A (11-20)-oriented surface of MgGeN2 (magnesium germanium nitride) (#156) (8.0 Å thick film) was studied in HSE06@PBE, where its theoretical minimum direct band gap equals 2.060 eV. Experimentally, MgGeN2 (Pna21) has a band gap of 4.28 eV (film, optical transmittance).
Substitutional P on the C site in TaNbCN (#156) (x_P = 25%) was studied in SCAN, where its density of states within about 0.4 eV of the Fermi energy equals 0.377 states/eV per atom.
A 2D sheet of rhombohedral arsenic (3L) was studied in PBE+D3(BJ) (remark: doubtful), where its work function Φ equals 4.31 eV. When As (R-3m) is measured, the work function is 4.72 eV (photoelectric).
Within PET-MAD-S 1.6 (machine-learned potential), the (001) surface of GeSiO4 (P21) (21.1 Å film) is found to have a surface formation energy of 1.70 J m-2.
A neutral Hf vacancy in HfZrO4 (P-421m) (24-atom cell) was studied in PBEsol, where its mean outward NN displacement Δr around the defect equals 0.271 Å and its largest displacement of a host atom equals 0.786 Å.
A 2D sheet of HfSnTe2Se2 was studied in RPBE, where its density of states within about 0.4 eV of the Fermi energy equals 0.312 states/eV per atom.
Within PBEsol, a (010)-oriented AlBN2 surface (#26) (10.1 Å thick film) (remark: doubtful: it includes the strain energy of another functional's geometry) is found to have a surface formation energy of 2.92 J m-2.
Substitutional In on the Si site in ordered Ge1.5Si1.5N4 (#174) (substitution level 1/6) was studied in SevenNet-l3i5+D3(BJ) (machine-learned potential), where its substitution energy equals 5.40 eV.
Within HSE06@PBE, a (100)-oriented Ga2AlAsSb2 surface (#44) (6.4 Å thick film) is found to have an ionisation energy of 5.01 eV.
A (11-20)-oriented surface of LiAlS2 (lithium aluminum disulfide) (#160) (3.8 Å thick film) was studied in PBE+D3(BJ), where its EA equals 3.11 eV.
Within r²SCAN, a (001)-oriented cubic zirconium nitride surface (11.4 Å thick film) is found to have a surface formation energy of 1.57 J m-2.
Within PBE, a neutral Si vacancy (site 2 of 4) in SiGe (P3m1) (32-atom cell, Si-rich) (remark: doubtful) is found to have a ΔE_f of 2.31 eV.